| formula | space group | system | method | remark | result | observed |
|---|---|---|---|---|---|---|
| Cd2Zn3Se3Te2 | #160 | at 2 GPa | DFT-r2SCAN | - | computed smallest direct gap 0.417 eV | - |
| RbKC2O2 | Cmcm | - | DFT-r2SCAN | - | computed smallest direct gap 2.817 eV | - |
| GeBr4 | #15 | - | HSE06+D3 | - | computed smallest direct gap 4.455 eV | - |
| Au2CdGeSe3Te | Cm | - | DFT-HSE06 | - | computed smallest direct gap 0.363 eV | - |
| B2PSb | #26 | - | DFT-HSE06 | - | computed smallest direct gap 1.147 eV | - |
| Be2SnGePAs3 | #1 | at 0.5 GPa | DFT-HSE06 | - | computed smallest direct gap 1.621 eV; hole mass (harmonic mean over directions) 0.205 m_e | - |
| Sr4Li4AsPBi2 | #187 | - | DFT-HSE06 | - | computed smallest direct gap 1.480 eV | - |
| AgCNS | #15 | -1% biaxial strain in the (100) plane | LC-ωPBE | - | computed smallest direct gap 8.856 eV | - |
| BaMgBiF | #129 | - | DFT-HSE06 | - | computed smallest direct gap 1.521 eV | band gap 0.9 eV (LaOAgS-type (1111) tetragonal, powder, diffuse reflectance) |
| HfZrO2Se2 | #25 | at 4 GPa | DFT-PBEsol | - | computed smallest direct gap 0.685 eV | - |
| SrHOF | P63mc | - | DFT-r2SCAN | - | computed smallest direct gap 5.449 eV | - |
| MgTiO3 | #99 | - | vdW-DF2 | - | computed smallest direct gap 3.054 eV | MgTiO3 (geikielite, R-3): band gap 3.7 eV |
| MgHgCdS3 | #156 | - | PBE0 | - | computed smallest direct gap 2.322 eV | - |
| ScSe2 | #12 | - | WC | doubtful: the gap is so narrow that the bands may be crossed or inverted | computed smallest direct gap 0.712 eV | - |
| galena (PbS) | - | - | GW (G0W0 from PBE) | - | computed smallest direct gap 0.717 eV | smallest direct gap 0.41 eV (rocksalt, 300 K, direct) |
| AsOFCl2 | P21/c | at 1 GPa | HSE06+D3 | - | computed smallest direct gap 5.080 eV | - |
| C2N2Se | #64 | at 6 GPa | r2SCAN+D3(BJ) | - | computed smallest direct gap 3.194 eV | - |
| AcLaTl2Te3Se | #12 | -1% biaxial strain in the (001) plane | DFT-HSE06 | - | computed smallest direct gap 1.946 eV; hole mass (harmonic mean over directions) 0.279 m_e; energy relative to the unstrained cell 1.216 meV/atom; mean in-plane stress, positive in tension -0.512 GPa | - |
| SiSn | I-4 | +0.8% biaxial strain in the (001) plane | evGW@r2SCAN | - | computed smallest direct gap 1.506 eV | - |
| Ga2AlB2N5 | #44 | +3.6% shear strain between [010] and [001] | DFT-r2SCAN | - | computed smallest direct gap 3.420 eV | - |
| C7H3F2N | #11 | - | HSE06+D3 | - | computed smallest direct gap 4.625 eV | - |
| La2TaNbO8 | C2 | - | GW (G0W0 from HSE06) | - | computed smallest direct gap 6.163 eV | - |
| crystalline borazine (BNH2) | - | - | r2SCAN+D4 | - | computed smallest direct gap 5.809 eV | - |
| Ba2LaTaO6 | #148 | -1.5% biaxial strain in the (11-20) plane | DFT-HSE06 | doubtful: the cells may differ in a second way, such as a distortion that only some of them made, so their differences needn't come from the stated change | computed smallest direct gap 5.236 eV; hole mass (harmonic mean over directions) 1.470 m_e; energy relative to the unstrained cell 4.284 meV/atom; mean in-plane stress, positive in tension -2.998 GPa | - |
| Y3AlTe6 | R-3 | - | evGW@r2SCAN | - | computed smallest direct gap 2.168 eV | - |
| Cs2RbSbF6 | #225 | - | DFT-PBEsol | - | computed smallest direct gap 4.007 eV | - |
| Cd6Be2Se5Te3 | #156 | - | DFT-HSE06 | - | computed smallest direct gap 0.943 eV | - |
| PdSiSe3 | #12 | -1% uniaxial strain along [100] | GW (G0W0 from r2SCAN) | - | computed smallest direct gap 2.260 eV | - |
| Y3SbO6 | R-3 | - | M06-SX | - | computed smallest direct gap 3.383 eV | - |
| Ca2YSbO6 | Fm-3m | - | DFT-HSE06 | - | computed smallest direct gap 5.034 eV; median energy of the optical transitions 10.95 eV | - |
| LiTaO3 | R-3c | +2.25% shear strain between [0001] and [1-100] | evGW0@r2SCAN | - | computed smallest direct gap 4.999 eV | unstrained LiTaO3 (R3c): smallest direct gap 4.9 eV (298 K) |
| MgCdZn4S2Se4 | #1 | - | DFT-HSE06 | - | computed smallest direct gap 2.563 eV | - |